Simulation summary

According to PBE+U, orthorhombic Mn₂O₉Os₂ (Fdd2, orthorhombic) has a maximum local spin moment of 4.480 μB.

According to WC, trigonal nickel antimonate (P3̄1m, trigonal) (using the NiAs₂O₆ cell parameters) has a maximum local spin moment of 1.552 μB. Experiment gives unstrained NiSb2O6 (P42/mnm) an ordered moment of 1.6 μB (for Ni, 1.5 K, neutron powder diffraction).

At the PBEsol level, monoclinic MnO₂Zn (Cm, monoclinic) shows a maximum local spin moment of 4.135 μB.

At the PBEsol+U level, trigonal AsCrILi (P3m1, trigonal) shows a maximum local spin moment of 3.710 μB.

At the PBEsol+U level, rhombohedral Bi₂FeO₆Sc (R3, rhombohedral) (biaxially strained by +1.5% in the (0001) plane) (remark: not the ground state) shows a maximum local spin moment of 4.238 μB.

According to r2SCAN, rhombohedral CrNaSe₂ (R3̄m, rhombohedral) has a maximum local spin moment of 3.181 μB. Measurements on CrNaSe2 (R-3m) find an ordered moment of 2.3 μB (for Cr, neutron diffraction).

At the PBE+U level, cubic Cd₈Eu₃Pd₄ (Fm3̄m, cubic) shows a maximum local spin moment of 6.750 μB.

According to PBE+U, hexagonal CoGd₂Si₃ (P6/mmm, hexagonal) has a maximum local spin moment of 6.920 μB.